First-principles data

We ran PBE0 on spinel Cr₂MgO₄ (remark: in its own antiferromagnetic order) and found that its total magnetic moment per atom is 0.00 μB/atom. We ran optB86b-vdW on D022 Al₃V and found that its total magnetic moment per atom is 0.00 μB/atom. When CeRu2Si2 [I4/mmm] is calculated with LDA, the total magnetic moment per atom is 0.00 μB/atom. We ran optB86b-vdW on Ga₄Mn [Im3̄m] (remark: in its own antiferromagnetic order) and found that its total magnetic moment per atom is 0.00 μB/atom. When monoclinic CrS is calculated with rev-vdW-DF2 (remark: in its own antiferromagnetic order), the total magnetic moment per atom is 0.00 μB/atom. We ran revPBE+D3 on Co₃YB₂ [P6/mmm] and found that its total magnetic moment per atom is 0.00 μB/atom. When Mg₂EuSb₂ [P3̄m1] is calculated with r2SCAN+rVV10 (remark: in its own antiferromagnetic order), the total magnetic moment per atom is 0.00 μB/atom. As measured, it has a saturation moment per atom of 1.4 μB (trigonal CaAl2Si2-type, single crystal, in a saturating field, 1.8 K, isothermal magnetization up to 5.5 T). We ran vdW-DF2 on Sn₂Mn [I4/mcm] (remark: in its own antiferromagnetic order) and found that its total magnetic moment per atom is 0.00 μB/atom. When ZrCl₃ [P6₃/mcm] is calculated with PBE+D3, the total magnetic moment per atom is 0.00 μB/atom. When PrNi5 [P6/mmm] is calculated with B3LYP (remark: 4f moments left out), the total magnetic moment per atom is 0.38 μB/atom. We ran optB88-vdW on CuHgSe₂O₆ [P2₁/c] (remark: in its own antiferromagnetic order) and found that its total magnetic moment per atom is 0.00 μB/atom. When zircon-type CrYO₄ is calculated with r2SCAN, the total magnetic moment per atom is 0.17 μB/atom.